DFT results

## orthorhombic manganese monouranate [#74]
PBE results
largest atom-resolved magnetic moment: 3.77 μ_B
saturation magnetic polarisation J_s: 0.75 T
abs((N_↑ − N_↓)/(N_↑ + N_↓)) at E_F: 100 %
E(lowest non-FM order) − E(FM): 10 meV per magnetic atom

## Li5Ni13O18 [I41/amd]
r2SCAN+U results
remark: the magnetic order is undecided
largest atom-resolved magnetic moment: 1.53 μ_B
saturation magnetic polarisation J_s: 0.29 T
abs((N_↑ − N_↓)/(N_↑ + N_↓)) at E_F: 12 %
E(lowest non-FM order) − E(FM): -11 meV per magnetic atom

## monoclinic VNiLa2O6 [#14]
r2SCAN+U results
largest atom-resolved magnetic moment: 1.68 μ_B
saturation magnetic polarisation J_s: 0.00 T
E(lowest non-FM order) − E(FM): -1.2 meV per magnetic atom

## triclinic Co8O17P4Cl3 [#1]
r2SCAN+U results
largest atom-resolved magnetic moment: 2.78 μ_B
E(lowest non-FM order) − E(FM): -33 meV per magnetic atom

## orthorhombic ReCaO3 [#62]
r2SCAN results
largest atom-resolved magnetic moment: 1.23 μ_B
saturation magnetic polarisation J_s: 0.00 T
E(lowest non-FM order) − E(FM): -361 meV per magnetic atom

## monoclinic gold(V) fluoride [#15]
r2SCAN+rVV10 results
remark: the magnetic order is undecided
largest atom-resolved magnetic moment: 0.15 μ_B
saturation magnetic polarisation J_s: 0.08 T
abs((N_↑ − N_↓)/(N_↑ + N_↓)) at E_F: 51 %
E(lowest non-FM order) − E(FM): 4 meV per magnetic atom

## rhombohedral manganic oxide [#148]
r2SCAN+rVV10 results
largest atom-resolved magnetic moment: 3.89 μ_B
saturation magnetic polarisation J_s: 0.00 T
E(lowest non-FM order) − E(FM): -86 meV per magnetic atom
lab value: Mn2O3 (Pbca): ordered moment = 4.2 μB (for Mn, 2 K, neutron powder diffraction)

## monoclinic MnNa4OF4 [#8]
r2SCAN+U results
largest atom-resolved magnetic moment: 4.03 μ_B
saturation magnetic polarisation J_s: 0.00 T
E(lowest non-FM order) − E(FM): -91 meV per magnetic atom

## ZrCoNi4 [F-43m]
r2SCAN results
largest atom-resolved magnetic moment: 1.85 μ_B
saturation magnetic polarisation J_s: 0.41 T
abs((N_↑ − N_↓)/(N_↑ + N_↓)) at E_F: 57 %
E(lowest non-FM order) − E(FM): 17.1 meV per magnetic atom

## tetragonal Ni2K8Se2Cl7 [#139]
PBE results
largest atom-resolved magnetic moment: 0.81 μ_B
saturation magnetic polarisation J_s: 0.05 T
abs((N_↑ − N_↓)/(N_↑ + N_↓)) at E_F: 58 %
E(lowest non-FM order) − E(FM): 0.0 meV per magnetic atom

## monoclinic MnAgF3 [#12]
r2SCAN+U results
remark: the magnetic order is undecided
largest atom-resolved magnetic moment: 4.19 μ_B
saturation magnetic polarisation J_s: 0.00 T
E(lowest non-FM order) − E(FM): -0.4 meV per magnetic atom

## RbNiO2 [Pna21]
r2SCANh results
largest atom-resolved magnetic moment: 1.83 μ_B
saturation magnetic polarisation J_s: 0.00 T
E(lowest non-FM order) − E(FM): -215 meV per magnetic atom

## monoclinic CoK2I4 [#4]
r2SCAN+U+rVV10 results
largest atom-resolved magnetic moment: 2.59 μ_B
saturation magnetic polarisation J_s: 0.00 T
E(lowest non-FM order) − E(FM): -2 meV per magnetic atom

## tetragonal CoSrO2 [#122]
r2SCAN results
largest atom-resolved magnetic moment: 2.35 μ_B
saturation magnetic polarisation J_s: 0.00 T
E(lowest non-FM order) − E(FM): -12.8 meV per magnetic atom

## orthorhombic Pd3Ni [#62]
r2SCAN results
largest atom-resolved magnetic moment: 1.19 μ_B
saturation magnetic polarisation J_s: 0.40 T
abs((N_↑ − N_↓)/(N_↑ + N_↓)) at E_F: 69 %
E(lowest non-FM order) − E(FM): 24 meV per magnetic atom

## orthorhombic Ir3CrK2P4 [#21]
r2SCAN results
largest atom-resolved magnetic moment: 2.09 μ_B
saturation magnetic polarisation J_s: 0.00 T
abs((N_↑ − N_↓)/(N_↑ + N_↓)) at E_F: 0.0 %
E(lowest non-FM order) − E(FM): -12 meV per magnetic atom